DFT results

[DFT (PBEsol)] hexagonal NbB2: atomic volume = 9.1 A^3/atom
[DFT (PBE)] WCrO6 (space group P4/mmm, no. 123), at the lattice parameters of WMoO6: density of states N(E) averaged over approximately EF ± 0.2 eV = 0.441 states/eV per atom, highest spin magnetic moment among all atomic sites = 0.433 Bohr magnetons
[GW (G0W0 from PBE)] B1 NaBr, biaxially strained by +1.5% in the (111) plane: calculated lowest direct band-gap energy E_dir = 6.369 eV; vs experiment: unstrained NaBr (Fm-3m): band gap = 7.7 eV (single crystal)
[GFN1-xTB (tight binding)] Ga2PAs (space group Pmn21, no. 31), biaxially strained by +1% in the (001) plane: atomic volume = 23.4 A^3/atom
[DFT (r2SCAN)] ZrTi3Si4 (space group Cmc21, no. 36), biaxially strained by -3% in the (100) plane: density of states N(E) averaged over approximately EF ± 0.4 eV = 0.331 states/eV per atom, E_strain = 26.95 meV atom⁻¹, avg. in-plane stress (+ = tension) = -9.859 GPa
[Stillinger-Weber (force field)] Zn5S4Te (space group I-4m2, no. 119), biaxially strained by -3% in the (001) plane: E_strain = 14.70 meV atom⁻¹, avg. in-plane stress (+ = tension) = -3.388 GPa
[DFT (PBEsol)] Mn3SeTe2 (space group Imm2, no. 44): atomic volume = 28.2 A^3/atom
[SevenNet-0 (machine-learned potential)] LaBiAl2O6 (space group P-3m1, no. 164): lowest zone-center optical phonon frequency (negative if imaginary) = 70.46 cm⁻¹
[WC] VH (space group Fm-3m, no. 225), at the lattice parameters of CoH (remark: without LO-TO splitting): highest phonon wavenumber at q = 0 (without LO–TO splitting) = 1383 cm⁻¹
[DFT (PBEsol)] β-Si3N4 (space group P63/m, no. 176): mean electronic dielectric constant ε∞ = 4.327; vs experiment: electronic permittivity = 4
[GFN1-xTB (tight binding)] SnSi2Ge3 (space group P3m1), -1% uniaxial strain along [0001]: E_strain = 0.835 meV atom⁻¹, σ_uniaxial (tensile > 0) = -1.079 GPa
[rev-vdW-DF2] rhombohedral graphite (C) (space group R-3m, no. 166), initially R-3m, polymorph 2: incompressibility = 159 GPa; vs experiment: C (diamond, Fd-3m): bulk modulus = 443 GPa (298 K)
[DFT (PBEsol)] As2O5 (space group Fdd2, no. 43), (100)-plane biaxial strain: +2.4%, cell clamped out of plane: ⟨dNN⟩ = 1.686 Å, minimum distance from As to its nearest neighbors = 1.624 Å, longest As–neighbour distance in the first coordination sphere = 1.782 Å
[SevenNet-0 (machine-learned potential)] Sr2TiNbO6 (space group P4/mmm, no. 123): incompressibility = 165 GPa
[PBE+D3(BJ)] NbMo3S8 (space group P-6m2, no. 187), biaxially strained by -3% in the (0001) plane: atomic volume = 16.7 A^3/atom
[DFT (PBEsol)] Ba2SnPbO6 (space group P4/mmm, no. 123), P = 12 GPa: density of states N(E) averaged over approximately EF ± 0.2 eV = 0.011 states/eV per atom
[MACE-MPA-0 (machine-learned potential)] WRuN (space group I-4m2, no. 119): atomic volume = 11.7 A^3/atom
[r2SCAN0] BaSrTiSnO6 (space group Pmmm, no. 47), P = 7.5 GPa: calculated bandgap energy = 5.50 eV
[SevenNet-l3i5 (machine-learned potential)] Ga2GeSiO7 (space group Cm, no. 8) (remark: doubtful: it relaxed to a cell whose proportions differ from the given one's by over 8%; without LO-TO splitting): highest phonon wavenumber at q = 0 (without LO–TO splitting) = 1007 cm⁻¹
[DFT (PBEsol)] Hf3TiB4 (space group Cmmm, no. 65), P = 6 GPa: longest Hf–neighbour distance in the first coordination sphere = 2.408 Å, volumetric change = -3.072 %
[DFT (PBE)] IrNi2Cu2Al5 (space group Cm, no. 8): a = 12.04 Å, cell length b = 4.034 Å, cell length c = 6.804 Å, density = 6.809 g/cm^3, ⟨dNN⟩ = 2.456 Å, lattice angle β of the conventional cell = 122.4 degrees
[LDA (VWN)] CaMg2Bi2 (space group P-3m1, no. 164), ε_[0001] = +1.5%, uniaxial: electron band mass = 0.03 m0
[DFT (PBEsol)] chalcopyrite BeSiN2 (space group I-42d) (remark: doubtful: it includes the strain energy of another functional's geometry): ΔHf = -1.37 eV atom⁻¹
[DFT-LDA] Mn2Te3 (space group R-3c, no. 167), (0001)-plane biaxial strain: +1.6%, cell clamped out of plane: net magnetization = 0.00 μ_B/atom
[DFT (r2SCAN)] Li3Au (space group Fm-3m, no. 225): C44 = 26.63 GPa, Voigt-Reuss-Hill Poisson ratio ν_VRH = 0.371
[DFT-LDA] HfZrS3Se, two-dimensional structure: ionization potential = 6.09 eV
[MACE-MPA-0 (machine-learned potential)] NaLaRu2O6 (space group Imm2, no. 44) (remark: without LO-TO splitting): highest phonon wavenumber at q = 0 (without LO–TO splitting) = 584 cm⁻¹
[revPBE] TiSnS2Se2, sheet, +4.5% biaxial strain in its plane (remark: doubtful): work function Φ = 5.97 eV
[PBEsol+D3(BJ)] InGaAlP3 (space group Cm, no. 8): calculated bandgap energy = 1.42 eV
[MACE-MPA-0 (machine-learned potential)] Ga4Sb3Bi (space group Pmm2): atomic volume = 30.5 A^3/atom
[PET-MAD-S 1.6 (machine-learned potential)] simple cubic Bi: atomic volume = 34.5 A^3/atom; vs experiment: Bi (R-3m): volume = 35.07 Å³/atom (78 K, diffraction)
[r2SCAN+rVV10] LaLi (space group Pm-3m): calculated bandgap energy = 0.00 eV